DFT results

We ran r2SCAN+U on BaCuF4 (space group I4/mcm, tetragonal) and found that its ρ is 4.69 g cm⁻³ and its signed distance to the hull of all other phases (positive above) is 28 meV per atom. When Na6Fe3(PO4)4 (space group P-1) is calculated with r2SCAN+U, the shear modulus is 29 GPa and the Young's modulus E is 78 GPa. When Ge7SiO16 (space group Immm, orthorhombic) (temperature: 300) is calculated with Boltzmann equation in r2SCAN, the r2SCAN direction-averaged lattice thermal conductivity κL at room temperature is 32.0 W m-1 K-1, the minimum over directions of the lattice thermal conductivity κl at room temperature from r2SCAN Boltzmann transport is 29.32 W m-1 K-1, the κL,max/κL,min at room temperature (r2SCAN, BTE) is 1.23 and the mean ratio of phonon line width to phonon frequency at room temperature (DFT-BTE, r2SCAN) is 0.85 %. We ran r2SCAN on a LuMgGaO4(11-20) slab (space group R3m, rhombohedral) and found that its surface energy γ is 1.30 J/m². We ran r2SCAN with independent particles and HSE06's gap, at long wavelengths on Ga3Ge2As3H4Cl4 (space group P3m1, trigonal) and found that its static birefringence Δn (IPA) is 0.465 and its index of refraction n(λ → ∞) at the independent-particle level is 2.38. We ran r2SCAN+U on Mg8Ni3Mn2O13 (space group Cm) and found that its ΔHf is -2.46 eV per atom. We ran r2SCAN on Cr3BN (space group Cmcm, orthorhombic) and found that its B0 is 202 GPa. We ran perturbation theory (r2SCAN) on YCuZnAsP (space group P3m1, trigonal) (temperature: 900, bands: hse06, carriers: electrons, doping: 19) and found that its ε∞ (AMSET input) is 16.6. We ran r2SCAN+U on Bi2MnHfO6 (space group R3) and found that its largest atom-resolved magnetic moment is 4.20 μ_B, its magnetization is 0.00 T and its energy change from FM to the most stable non-FM ordering is -1 meV per magnetic atom. We ran r2SCAN on SrNi3Sb3 (space group R-3c, rhombohedral) and found that its magnetization M is 0.00 Bohr magnetons per atom. When HgZnTi2O6 (space group R3, rhombohedral) is calculated with r2SCAN, the ΔHf is -2.33 eV per atom. We ran r2SCAN+rVV10 on ScZrSb2 (space group P4/mmm, tetragonal) and found that its shear modulus is 46 GPa and its Young's modulus E is 118 GPa. When PdAlSi (space group F-43m, cubic) is calculated with r2SCAN, the magnetization M is 0.00 Bohr magnetons per atom. When NiSc6N4 (space group I4/mmm, tetragonal) is calculated with r2SCAN, the ΔHf is -1.67 eV per atom. We ran r2SCAN+U on CoRh2O4 (space group Fd-3m) and found that its energy change from FM to the most stable non-FM ordering is -6.2 meV per magnetic atom. We ran HSE06 on NaZn2(HPO4)(PO4) (space group P-1, triclinic) and found that its theoretical Eg is 6.11 eV. When Mg4HfN4 (space group P-43m, cubic) is calculated with r2SCAN, the energy separation to the next conduction band at the CBM is 0.40 eV, the smallest energy separation to the next band among states near the valence band maximum is 0.00 eV, the hole effective mass in the lightest direction is 1.83 m0, the hole effective mass in the heaviest direction is 1.83 m0, the abs(Ev↑ − Ev↓) is 0.00 eV and the energy separation between the highest and second-highest valence bands at the VBM k-point is 0.00 eV. We ran r2SCAN on BaGaO3 (space group P6_3/mmc, hexagonal) (spin polarisation off) and found that its ρ is 6.31 g cm⁻³, its E_coh per atom is 4.80 eV per atom and its electronic density of states at the Fermi level N(EF) is 1.097 per eV per atom. We ran r2SCAN on SiO2 (space group Fddd, orthorhombic) (spin polarisation off) and found that its ρ is 2.99 g cm⁻³ and its E_coh per atom is 6.34 eV per atom. When SiO2 (phase not stated) is measured, the density is 2.65 g/cm³ (crystalline) and the cohesive energy is 6.41 eV per atom. We ran r2SCAN's bands fitted to HSE06's (with spin-orbit coupling) on Na6LaSb3 (space group R-3m, rhombohedral) (temperature: 900, bands: hse06, doping: 19) and found that its bandgap of the input band structure (HSE06 with spin-orbit coupling, negative if the bands overlap) is 0.93 eV. When NiGe (space group P-62m) is calculated with r2SCAN, the volume is 13.9 Å³ per atom. Experimentally, NiGe (Pnma) has a volume of 13.40 Å³/atom (diffraction). When Hf2Ru4CdTe (space group I4_1/amd, tetragonal) is calculated with PBEsol, the magnetization M is 0.00 Bohr magnetons per atom. We ran r2SCAN+U on Ta9VO25 (space group I-4, tetragonal) (remark: without LO-TO splitting) and found that its highest optical phonon frequency at Γ is 1030 cm⁻¹. We ran r2SCAN on YScO4H2 (space group R-3m, rhombohedral) and found that its magnetization M is 0.00 Bohr magnetons per atom.